Simulation summary

Compound & Space group & Case & Functional & Volume [Å³/atom] & experimental value \\
\hline
InAl3Sb2As2 & C2 & - & PET-OMAD-S+D3(BJ) (machine-learned potential) & 26.2 & - \\
AgSbSe$_{2}$ & P3m1, no. 156 & - & PET-OMat-S (machine-learned potential) & 31.3 & - \\
anatase (TiO$_{2}$) & - & +1.5% (001) biaxial strain & GFN1-xTB (tight binding) & 10.3 & unstrained TiO2 (I41/amd): volume = 11.35 Å³/atom (298 K, diffraction) \\
KNaO & F-43m & at 10 GPa & PBE & 15.6 & - \\